## Sc2S3 (R-3), at 0.5 GPa
SCAN+rVV10 results
theoretical E_g^dir: 2.115 eV
experiment: Sc2S3 (Fddd) at ambient pressure: band gap = 2.8 eV

## Zn2CdHgS3Se (Pm)
SCAN0 results
theoretical E_g^dir: 2.373 eV

## ilmenite magnesium titanate, uniaxial strain ∥ [0001]: -3%
hybrid DFT (HSE06) results
theoretical E_g^dir: 5.285 eV
experiment: unstrained MgTiO3 (R-3): band gap = 3.7 eV (298 K)

## Hf1 Pt1 S2 Se2 (P3m1)
GW (G₀W₀@r2SCAN) results
theoretical E_g^dir: 1.864 eV

## Al1 In6 P7 (I-4m2)
DFT (r2SCAN) results
theoretical E_g^dir: 1.306 eV

## Ag6TeO6 (R-3)
r2SCAN-L results
theoretical E_g^dir: 0.831 eV

## alpha-tin monosulfide (Pnma)
hybrid DFT (HSE06) results
theoretical E_g^dir: 1.683 eV
experiment: smallest direct gap = 1.3 eV (alpha-SnS, orthorhombic Pnma, single crystal, 300 K, spectroscopic ellipsometry)

## ordered SnGe1.5Si0.5N4 (R3m), uniaxial strain ∥ [0001]: -1.5%
hybrid DFT (HSE06) results
theoretical E_g^dir: 2.942 eV

## ordered Mg0.8Zn0.2S (I4/m)
hybrid DFT (HSE06) results
theoretical E_g^dir: 3.221 eV

## lead(IV) sulfide (R-3m), using the SnS2 cell parameters
HSE06+D3(BJ) results
theoretical E_g^dir: 0.889 eV

## ordered Ba0.5Sr0.25Ca0.25CO3 (Pm)
hybrid DFT (HSE06) results
theoretical E_g^dir: 6.742 eV

## Al1 Cs2 H5 (P4/mmm)
DFT-LDA results
theoretical E_g^dir: 2.708 eV

## Pb2 S2 Sn1 Te1 (P-3m1), at 4 GPa
CAM-B3LYP results
theoretical E_g^dir: 2.530 eV

## Hg1 N2 Si1 (I-42d)
DD-RSH-CAM results
theoretical E_g^dir: 2.638 eV

## ScAgO2 (P63/mmc)
mTASK results
theoretical E_g^dir: 3.789 eV

## As1 N1 O1 (P-4)
hybrid DFT (HSE06) results
theoretical E_g^dir: 3.456 eV

## Ag1 Br2 K3 (I4/mmm)
PBEsol+SOC results
theoretical E_g^dir: 1.934 eV

## barium oxide (F-43m)
DFT (r2SCAN) results
theoretical E_g^dir: 3.868 eV
experiment: BaO (NaCl type, Fm-3m): smallest direct gap = 3.98 eV (single crystal, 2 K, direct gap at X point)

## SrAg2GeS4 (I222), on the lattice of BaAg2GeS4
hybrid DFT (HSE06) results
theoretical E_g^dir: 1.796 eV

## ordered Hf0.5Zr0.5GeO4 (Cm), at 20 GPa
hybrid DFT (HSE06) results
theoretical E_g^dir: 6.150 eV

## CaTc2O8 (P-3m1)
DD-RSH-CAM results
theoretical E_g^dir: 6.727 eV

## SrAl2Te4 (I422)
hybrid DFT (HSE06) results
theoretical E_g^dir: 2.335 eV

## Ba1 Cl1 Sb1 Sr1 (R3m)
DFT (PBEsol) results
theoretical E_g^dir: 1.023 eV

## B1 Ga1 N1 P1 (P3m1), at 2 GPa
TASK results
theoretical E_g^dir: 1.040 eV

## wurtzite boron phosphide, +2.25% equibiaxial strain in (11-20), other strain components zero
hybrid DFT (HSE06) results
theoretical E_g^dir: 3.376 eV
strain energy E_s: 16.89 meV atom⁻¹
mean in-plane normal stress in the tension-positive convention: 9.914 GPa
experiment: BP (F-43m): smallest direct gap = 4.25 eV (film, photo- and electroreflectance)

## In3AlAs2Sb2 (Pmm2), +1% uniaxial strain along [010]
hybrid DFT (HSE06) results
theoretical E_g^dir: 0.349 eV

## Ba2Bi2O5 (P21/c)
DSH results
theoretical E_g^dir: 3.904 eV

## monoclinic Cu2SiS3 (Cc)
LDA (VWN) results
theoretical E_g^dir: 1.158 eV
experiment: band gap = 2.56 eV (powder)

## AgRbK2OI2 (I4mm)
DFT-LDA results
theoretical E_g^dir: 1.880 eV

## BeHg2Zn2Se5 (I-4m2), +1.2% uniaxial strain along [100]
rev-vdW-DF2 results
theoretical E_g^dir: 0.294 eV

## AlBP2 (Pmn21), +1.6% uniaxial strain along [001]
M11 results
theoretical E_g^dir: 5.652 eV

## Nb1 O6 Sc1 Sr2 (Fm-3m)
hybrid DFT (HSE06) results
theoretical E_g^dir: 4.285 eV